According to DFT (PBEsol), Ti3Ta2NbMo3Al3 (space group Cmm2) has a polycrystalline longitudinal elastic wave velocity v_l of 5.719 km/s, a transverse wave speed c_T in a polycrystalline solid of 3.076 km/s and a θ_D from elastic constants of 405.4 K.

According to hybrid DFT (HSE06), Al3GaC2O2 (space group Fmm2) has a theoretical VBM–CBM gap of 1.95 eV.

At the HSE12s level, AuAs3O8 (space group C2/m) shows a theoretical VBM–CBM gap of 2.56 eV.

At the PET-OMAD-S (machine-learned potential) level, Cu2InGaS4 (space group I-4) shows a frequency of the lowest Γ-point optical mode (negative values denote imaginary frequencies) of 67.63 cm-1.

At the PET-OMAD-S (machine-learned potential) level, IrSnTe4 (space group C2/m) (+4.5% uniaxial strain along [001]) shows an atomic volume of 27.0 Å³/atom.

According to DFT (PBEsol), Na2SrSnCl6 (space group R3) has a hole conductivity effective mass (directional harmonic mean) of 3.806 mₑ, a polycrystalline shear modulus in the Voigt-Reuss-Hill approximation of 7.72 GPa, an E_VRH of 20.77 GPa, an elastic modulus C11 of 34.06 GPa and an elastic modulus C12 of 20.20 GPa.

At the HISS level, Mg2Sc6O (space group Fm-3m) shows a ν_H of 0.217, a polycrystalline longitudinal elastic wave velocity v_l of 6.600 km/s, a transverse wave speed c_T in a polycrystalline solid of 3.967 km/s and a θ_D from elastic constants of 473.4 K.

According to DFT (r2SCAN), CdTlGaSe2Te2 (space group C2) has a formation energy from the elements of -0.46 eV per atom.

According to optPBE-vdW, BaEuIr2Ge6 (space group Amm2) has a net magnetization of 0.68 μ_B/atom.

At the DFT (r2SCAN) level, Pd2Se2IBr3 (space group Pm) (remark: doubtful: it includes the strain energy of another functional's geometry) shows a formation energy from the elements of -0.37 eV per atom.

According to hybrid DFT (HSE06), Pb4SSe2Te (space group Cmmm) has a theoretical smallest direct gap of 0.713 eV.

According to rVV10, Pd5InAs (space group P4/mmm) has a DOS near E_F (about ±0.2 eV) of 0.196 states/eV per atom.

At the DFT (r2SCAN) level, In5Ga2P5As2 (space group R3m) (+0.75% biaxial strain in the (0001) plane) shows an atomic volume of 25.2 Å³/atom.

At the DFT (r2SCAN) level, HfNb3PtIn (space group P1) shows a frequency of the lowest Γ-point optical mode (negative values denote imaginary frequencies) of 59.53 cm-1.

According to PET-OMat-S (machine-learned potential), Sc8Si5C (space group I-4) has a formation energy from the elements of -0.61 eV per atom.

According to DFT (r2SCAN), Nb4InGeN2 (space group P-6m2) has an atomic volume of 14.9 Å³/atom.

According to DFT (r2SCAN), LuYO3 (space group P2/m) has a hole conductivity effective mass (directional harmonic mean) of 0.972 mₑ and a frequency of the highest optical mode at Γ in the computed cell of 604.5 cm-1.

According to MACE-MPA-0 (machine-learned potential), Ni2CuIn3 (space group Cmmm) (remark: without LO-TO splitting) has a highest phonon wavenumber at q = 0 (without LO–TO splitting) of 216 cm-1.

At the DFT (PBEsol) level, BaCaAu2Bi2 (space group C2/m) shows an atomic volume of 28.4 Å³/atom.

According to rVV10, HfTi3Se8 (space group P1) has a theoretical VBM–CBM gap of 0.00 eV.

According to B3LYP, HfPt2O6 (space group P-31m) has a theoretical VBM–CBM gap of 3.51 eV.

According to hybrid DFT (HSE06), TiSi3C4 (space group R3m) has a frequency of the lowest Γ-point optical mode (negative values denote imaginary frequencies) of 116.5 cm-1.

At the PBEsol+DMFT level, Co2AlGe2 (space group P-3m1) (+2% biaxial strain in the (0001) plane) shows a largest long-lived d-shell local moment in the paramagnetic state of 0.078 μB, a max. d-shell μ_inst of 1.329 μB and a quasiparticle mass enhancement factor m*/m_b of 1.260.

At the DFT (r2SCAN) level, Cd5ZnTe2S2Se2 (space group Cm) shows a formation energy from the elements of -0.69 eV per atom.

At the hybrid DFT (HSE06) level, SrMn2Sb2 (space group P-3m1) (-2% biaxial strain in the (0001) plane) (remark: not the ground state; doubtful: it relaxed to a cell whose proportions differ from the given one's by over 8%) shows a theoretical VBM–CBM gap of 0.00 eV.

At the DFT (PBEsol) level, ordered Mg0.5Cd0.5S (space group R-3m) shows a theoretical VBM–CBM gap of 1.29 eV.

At the EV93 level, ordered Al0.25Ga0.75O (space group C2) shows a mean high-frequency relative permittivity of 4.329 and a long-wavelength index of refraction (isotropic average) of 2.081.

At the hybrid DFT (HSE06) level, RbKZnSn (space group P2_1/m) (+3.6% biaxial strain in the (001) plane, other dimensions held) shows a ⟨d_NN⟩ of 3.238 Å, a shortest Rb–neighbor distance in the first coordination shell of 3.882 Å and a maximum first-shell bond length around rubidium of 4.758 Å.

At the DFT (r2SCAN) level, B5P3AsSb (space group R3m) shows a theoretical VBM–CBM gap of 0.36 eV.

According to PET-OMAD-S (machine-learned potential), GeSiO4 (space group Cmmm) has an isotropic average of the lattice thermal conductivity tensor at room temperature of 50.29 W/(m·K) and a κ_l,avg (300 K, no isotope scattering) of 52.67 W/(m·K).

According to hybrid DFT (HSE06), W2CuPt (space group P4/mmm) has an atomic volume of 14.5 Å³/atom.

At the hybrid DFT (HSE06) level, CdSe (space group R3m) (-3% uniaxial strain along [1-100]) shows an atomic volume of 28.7 Å³/atom. As measured, unstrained CdSe (P63mc) has a volume of 28.05 Å³/atom (diffraction).